BeO (Pa$\bar{3}$) by r²SCAN => electronic part of the relative permittivity at the r²SCAN level 3.24 [experiment: BeO (P63mc): electronic permittivity 3 (optical dielectric constant)]
BeP$_{2}$N$_{4}$ (Fd$\bar{3}$m) by HSE06 => total magnetic moment per atom 0.00 μB per atom
NiSi$_{2}$O$_{5}$ (P2/c) by r²SCAN+U => max. atomic moment 1.70 Bohr magnetons, magnetization 0.00 T, FM stabilisation energy against the most favourable competing order -1 meV per magnetic atom
CuIn$_{2}$Si$_{2}$N$_{5}$ (Cmc2$_{1}$) by r²SCAN+rVV10 => formation energy from the elements -0.63 eV per atom
Be2Sc2CO3 (P21) by r²SCAN => density 3.57 g cm⁻³, formation energy with respect to competing phases 129 meV/atom, cohesive energy 6.41 eV per atom
Na$_{2}$V$_{3}$O$_{7}$ (C2/m) by r²SCAN => total magnetic moment per atom 0.00 μB per atom
NiBTe$_{3}$ (R$\bar{3}$) by r²SCAN+rVV10 => formation energy from the elements -0.08 eV per atom
ordered Na$_{0.5}$Li$_{1.5}$MoTcO$_{6}$ (Pn$\bar{3}$) by r²SCAN+U => total magnetic moment per atom 0.00 μB per atom
Na$_{21}$MgZr$_{12}$O$_{35}$(NO$_{2}$) (Pm) by HSE06 => volume per atom 12.6 Å³/atom
SnC (P2$_{1}$/m) by r²SCAN+rVV10 => density 5.01 g cm⁻³, formation energy with respect to competing phases 60 meV/atom, cohesive energy 5.53 eV per atom, density of states at the Fermi energy 0.11 per eV per atom
Ag2CuSO3F4 (P1), start: HSE06 by spin-polarised G0W0@HSE06 => E(lowest unoccupied d) − E$_{CBM}$ (G₀W₀/HSE06) 0.48 eV
K$_{2}$AgVS$_{4}$ (Fddd) by derived from DFT (r²SCAN) => starting DFT (r2SCAN) gap for G0W0 1.58 eV
Cs2Se2O7 (C2/c) by r²SCAN => calculated bandgap 4.15 eV
In$_{2}$AlAsP$_{2}$ (P6$_{3}$mc) by r²SCAN+rVV10 => volume per atom 24.4 Å³/atom
Cu3Zn2O5 (C2) by r²SCAN => formation energy from the elements -1.08 eV per atom
AgBiRuO$_{4}$ (P$\bar{1}$) by r²SCAN+rVV10 => total magnetic moment per atom 0.00 μB per atom
AgPdNbO4 (Imma) by r²SCAN => total magnetic moment per atom 0.00 μB per atom
Gd2Ni2O5 (Cmcm) by r²SCAN+U => total magnetic moment per atom 0.00 μB per atom
Fe$_{3}$Co$_{2}$Si$_{2}$ (P$\bar{4}$m2) by r²SCAN => bulk modulus B$_{0}$ 213 GPa
CuCoInO$_{4}$ (P$\bar{1}$) by r²SCAN+U => max. atomic moment 2.43 Bohr magnetons, magnetization 0.00 T, FM stabilisation energy against the most favourable competing order -31 meV per magnetic atom
YCuAu2 (Pmmn) by r²SCAN+rVV10 => total magnetic moment per atom 0.00 μB per atom
Mg$_{3}$B$_{2}$N$_{4}$ (P2$_{1}$/m) by r²SCAN => formation energy from the elements -1.06 eV per atom
sphalerite-type CdSe by r²SCAN+rVV10 => volume per atom 28.4 Å³/atom [experiment: CdSe (P63mc): volume 28.05 Å³/atom (diffraction)]
CuBe$_{2}$ (P$\bar{3}$m1) by r²SCAN => total magnetic moment per atom 0.00 μB per atom